Computed values

We ran HSE06 on orthorhombic LiCuAs$_{2}$ (Pna2$_{1}$, #33) and found that its calculated E$_{g}$ (direct) is 1.39 eV, its ρ is 5.16 g/cm^3 and its signed distance to the hull of all other phases (positive above) is -14 meV atom⁻¹.

When CsMg6Al5Te14 (P1) is calculated with HSE06, the calculated E$_{g}$ (direct) is 3.03 eV.

We ran HSE06 on monoclinic In$_{2}$Se$_{3}$ (indium(III) selenide) (Cc, #9) and found that its calculated E$_{g}$ (direct) is 1.63 eV. In the lab, In2Se3 (phase not stated) shows a smallest direct gap of 1.42 eV (direct).

When Gd2Ti2O7 (Fd-3m) is calculated with HSE06, the calculated E$_{g}$ (direct) is 4.49 eV. When it is measured, the band gap is 3.5 eV (cubic pyrochlore).

When triclinic Lu$_{4}$Zr$_{3}$O$_{12}$ (P$\bar{1}$, #2) is calculated with HSE06, the calculated E$_{g}$ (direct) is 5.97 eV.

We ran r²SCAN on BeSiO3 (Cc) and found that its calculated E$_{g}$ (direct) is 6.37 eV.

We ran HSE06 on (NO2)W2F13 (P-1) and found that its calculated E$_{g}$ (direct) is 6.06 eV.

When tetragonal Be$_{4}$Te$_{3}$S (I$\bar{4}$2m, #121) is calculated with r2SCAN+rVV10, the calculated E$_{g}$ (direct) is 2.33 eV.

When triclinic Nd$_{2}$Zr$_{3}$O$_{9}$ (P$\bar{1}$, #2) is calculated with HSEsol (remark: 4f levels left out), the calculated E$_{g}$ (direct) is 5.37 eV and the calculated electronic band gap E$_{g}$ with SOC included is 5.21 eV.

When Cu3Pd2PtO6 (Pmna) is calculated with HSE06, the calculated E$_{g}$ (direct) is 2.96 eV.

We ran HSE06 on tetragonal BiMgGaS$_{4}$ (P4/nnc, #126) and found that its calculated E$_{g}$ (direct) is 2.27 eV.

When monoclinic Li$_{3}$ScTiV$_{3}$Co$_{5}$Ge$_{5}$ (Cm, #8) is calculated with HSE06, the calculated E$_{g}$ (direct) is 1.44 eV.

We ran HSE06 on Y3ONS2 (C2/m) and found that its calculated E$_{g}$ (direct) is 3.35 eV and its calculated electronic band gap E$_{g}$ with SOC included is 3.23 eV.

When spinel zinc cobaltite is calculated with HSE06, the calculated E$_{g}$ (direct) is 4.04 eV. Experiment gives ZnCo2O4 (Fd-3m) a band gap of 1.3 eV (film, x-ray photoemission and absorption with optical spectroscopy).

When monoclinic NaAlSi$_{6}$O(CN$_{2}$)$_{4}$N$_{6}$ (P2$_{1}$, #4) is calculated with PBE0, the calculated E$_{g}$ (direct) is 6.50 eV, the ρ is 2.18 g/cm^3 and the signed distance to the hull of all other phases (positive above) is 68 meV atom⁻¹.

When hexagonal Na$_{2}$O$_{2}$ (sodium peroxide) (P6$_{3}$/mmc, #194) is calculated with HSE06, the calculated E$_{g}$ (direct) is 3.77 eV.

When orthorhombic K$_{5}$AlO$_{4}$ (Pbca, #61) is calculated with HSE06, the calculated E$_{g}$ (direct) is 3.89 eV.

When rhombohedral In$_{6}$ReO$_{12}$ (R$\bar{3}$, #148) is calculated with HSE06, the calculated E$_{g}$ (direct) is 1.31 eV.

When monoclinic Y$_{2}$Cu$_{3}$O$_{6}$ (C2/m, #12) is calculated with r2SCAN+U, the calculated E$_{g}$ (direct) is 1.55 eV.

When cubic Na$_{2}$Sn$_{2}$O$_{3}$ (I2$_{1}$3, #199) is calculated with HSE06, the calculated E$_{g}$ (direct) is 0.65 eV.

When rhombohedral MgHf$_{2}$N$_{2}$S$_{2}$ (R$\bar{3}$m, #166) is calculated with HSE06, the calculated E$_{g}$ (direct) is 3.51 eV.

We ran HSE06 on cubic La$_{2}$Sn$_{2}$O$_{7}$ (lanthanum stannate) (Fd$\bar{3}$m, #227) and found that its calculated E$_{g}$ (direct) is 4.48 eV, its ρ is 6.80 g/cm^3 and its signed distance to the hull of all other phases (positive above) is -112 meV atom⁻¹. Experiment gives La2Sn2O7 (Fd-3m) a band gap of 4.3 eV (pyrochlore).

When monoclinic Ba$_{6}$Fe$_{4}$Ga$_{2}$Si$_{3}$O$_{21}$ (P2, #3) is calculated with r2SCAN+U, the calculated E$_{g}$ (direct) is 1.93 eV.

When rhombohedral Ca$_{2}$TeBr$_{2}$ (R3m, #160) is calculated with HSE06+D3, the calculated E$_{g}$ (direct) is 3.93 eV, the ρ is 3.94 g/cm^3 and the signed distance to the hull of all other phases (positive above) is 20 meV atom⁻¹.